1T-nickel ditelluride
functional: DFT (PBEsol)
volume: 22 Å³ per atom
experiment: volume = 22.94 Å³/atom (diffraction)

Ba2ZrSnO6 (No. 225)
functional: DFT (PBE)
volume: 15 Å³ per atom